Calculated properties

HSE06 predicts that Ta2TiW3 (Cmmm) has a volume of 16.5 Å³ per atom.
PET-OMat-S (machine-learned potential) gives Sn5GeSi3C (Cm) ((001) in-plane biaxial strain of -4.5%, no out-of-plane cell relaxation) a frequency of the lowest Γ-point optical mode (negative values denote imaginary frequencies) of 34.77 1/cm.
PET-OMAD-S (machine-learned potential) gives sodium arsenide (Pm-3m) (remark: without LO-TO splitting) a highest optical phonon frequency at Γ of 246 1/cm.
SevenNet-0 (machine-learned potential) predicts that YZnSn2 (P4/nmm) (remark: without LO-TO splitting) has a highest optical phonon frequency at Γ of 143 1/cm.
BLYP predicts that ordered In0.5Ga0.5MoO4 (P-3m1) has a frequency of the lowest Γ-point optical mode (negative values denote imaginary frequencies) of -39.08 1/cm.
vdW-DF gives YScCTe (P-3m1) an electronic density of states near the Fermi level (within about 0.2 eV) of 0.206 states/eV per atom.
vdW-DF3-opt1 predicts that Y6C3Se2S (C2/m) has an electronic density of states near the Fermi level (within about 0.4 eV) of 0.146 states/eV per atom.
r²SCAN predicts that TiNbMoGe (P4mm) has an electronic density of states near the Fermi level (within about 0.2 eV) of 0.683 states/eV per atom, an average Fermi velocity of 3.582 10⁵ m/s, an unscreened plasma energy averaged over polarisation directions of 4.278 eV, an ωp (basal plane) of 4.512 eV, an ωp ∥ c of 3.767 eV and a direction-averaged ρλ of 12.05 10⁻¹⁶ Ω m².
TASK predicts that YBiO3 (R-3) has a theoretical lowest direct bandgap of 4.134 eV. As measured, YBiO3 (defective fluorite-type cubic, Fm-3m) has a smallest direct gap of 3.6 eV (film, spectroscopic ellipsometry and optical transmission).
mBJ gives Cu2GeS2Te (Imm2) an average electron effective mass of 0.31 m0.
PBEsol predicts that CoNi3Te4O4 (I4mm) (remark: doubtful: the cell and its end members may not have kept one structure) has a NiTeO–CoTeO mixing energy (P4/nmm endmembers as reference) of -26.86 meV/atom.
PBEsol+D3(BJ) predicts that Al3AsSb2 (I-4m2) has a volume of 26.2 Å³ per atom.
HSE06 gives gadolinium tantalate (P2/c) ((001) in-plane biaxial strain of +2%, no out-of-plane cell relaxation) a magnetization M of 1.17 μ_B/atom. In the lab, unstrained GdTaO4 (C2/c) shows a saturation moment per atom of 1.147 μB (powder, saturating magnetisation at 2 K and 9 T).
PET-OMat-S (machine-learned potential) predicts that In8Bi7P (F-43m) has a volume of 38.5 Å³ per atom.
PBEsol predicts that ordered NaGaS0.5Se1.5 (C2) has a frequency of the lowest Γ-point optical mode (negative values denote imaginary frequencies) of 55.88 1/cm, an average ε∞ of 5.416 and a n∞ (orientational average) of 2.327.
HSE06+D3(BJ) gives ordered Hf0.25Ti0.75S0.75Se1.25 (P3m1) a frequency of the lowest Γ-point optical mode (negative values denote imaginary frequencies) of 23.85 1/cm.